Simulation summary

A two-dimensional (2D) nanosheet of MoTe₂ (P6₃mc) (1 layer) was studied in MS1, where its calculated electronic band gap equals 1.13 eV. In the lab, MoTe2 (2H, P63/mmc) shows an optical gap of 0.96 eV (few layers, film, 3 layers, 8 K, FTIR transmittance).
Ti2Pt3Zn2 (R-3m) was studied in OFR2, where its calculated electronic band gap equals 0.00 eV.